First-principles data

Ba1 Bi1 O6 P1 [P312] by PBEsol → heat of formation -1.87 eV per atom
HPbSeCl [C2/m], -1.5% biaxial strain in the (001) plane by r²SCAN+rVV10 → a-axis length 10.89 Å, length of lattice vector b 4.219 Å, unit-cell edge length c 9.441 Å, density ρ 5.458 g/cm3, mean nearest-neighbour (NN) spacing 2.110 Å, shortest center-to-vertex distance in the Pb coordination polyhedron 2.752 Å
Hf1 S4 Sr2 [I4/mmm] by HLE16 (remark: doubtful) → average ε_∞ 5.737, direction-averaged n(0) 2.395
Cd5 Mg3 S8 [R3m] by PBEsol → theoretical smallest valence-to-conduction band gap at the same k-point 1.547 eV
Hf1 Nb2 P4 W1 [Pmm2] by HISS → near-Fermi-level density of states (DOS, window half-width ≈ 0.2 eV) 0.158 states/eV per atom
Au3PS4 [I-42m] by MS0 → near-Fermi-level density of states (DOS, window half-width ≈ 0.2 eV) 0.044 states/eV per atom
BiSeI [P21/m] by r²SCAN+D3(BJ) → atomic volume 36.1 A^3/atom [measured: BiSeI (Pnma): volume = 32.34 Å³/atom (293 K, diffraction)]
CsCl-type RhY by PET-OMAD-S (machine-learned potential) → longitudinal acoustic velocity (polycrystalline average) 4.295 km/s, polycrystalline transverse sound velocity 1.948 km/s, Θ_D (elastic) 243.8 K
Na1 Se2 Tl1 [R3m] by r²SCAN0 → theoretical E_gap 1.54 eV
C1 Ge3 Si3 Sn1 [Pm] by mBEEF (remark: doubtful: it includes the strain energy of another functional's geometry) → heat of formation 0.34 eV per atom
C1 N3 Nb1 Ti3 [R3m] by HSEsol → theoretical E_gap 0.00 eV
As1 Si2 Ti6 [P-62m] by LDA (remark: doubtful: it includes the strain energy of another functional's geometry) → heat of formation -0.79 eV per atom